Q: What does SevenNet-0 (machine-learned potential) give for V<sub>2</sub>MnIr<sub>9</sub> (P4/mmm, tetragonal) (remark: not the ground state; without LO-TO splitting)?
A: The highest zone-center phonon is 240 cm-1.

Q: What does PBEsol give for Mn<sub>5</sub>Tl<sub>2</sub>Al (I4/mmm, tetragonal) (remark: not the ground state; without LO-TO splitting)?
A: The highest zone-center phonon is 358 cm-1.

Q: What does EAM (force field) give for CoPt<sub>5</sub> (Cmmm, orthorhombic) (remark: without LO-TO splitting)?
A: The highest zone-center phonon is 202 cm-1.

Task: estimate the MACE-MPA-0 (machine-learned potential) result for HfCrAu<sub>6</sub> (P4/mmm, tetragonal) (remark: not the ground state; without LO-TO splitting).
Answer: highest zone-center phonon 162 cm-1

Task: estimate the PET-OMAD-S (machine-learned potential) result for Sr<sub>2</sub>AgPd<sub>3</sub>Al<sub>4</sub> (P-4m2, tetragonal) (remark: without LO-TO splitting).
Answer: highest zone-center phonon 287 cm-1

Task: estimate the PBEsol result for AgReO4 (I41cd) (remark: without LO-TO splitting).
Answer: highest zone-center phonon 958 cm-1
Experiment gives AgReO4 (I41/a) a highest zone-centre phonon of 943 cm⁻¹ (powder, Raman).

Task: estimate the HSE06 result for SrNiCuZn (R3m, rhombohedral) (remark: without LO-TO splitting).
Answer: highest zone-center phonon 220 cm-1

Task: estimate the SevenNet-0+D3(BJ) (machine-learned potential) result for HfPtO<sub>4</sub> (Cmmm, orthorhombic) (started as Cmmm) (remark: without LO-TO splitting).
Answer: highest zone-center phonon 759 cm-1

Task: estimate the SevenNet-l3i5 (machine-learned potential) result for Ti5W4Al (P4/mmm) (remark: without LO-TO splitting).
Answer: highest zone-center phonon 291 cm-1

Q: What does PBEsol give for ScGaF<sub>6</sub> (R-3, rhombohedral) (remark: without LO-TO splitting)?
A: The highest zone-center phonon is 646 cm-1.

Q: What does MACE-MPA-0 (machine-learned potential) give for MnNi<sub>14</sub>Sn (P4/mmm, tetragonal) (remark: without LO-TO splitting)?
A: The highest zone-center phonon is 285 cm-1.

Task: estimate the MACE-MPA-0 (machine-learned potential) result for InGa4As5 (Cm) (remark: without LO-TO splitting).
Answer: highest zone-center phonon 245 cm-1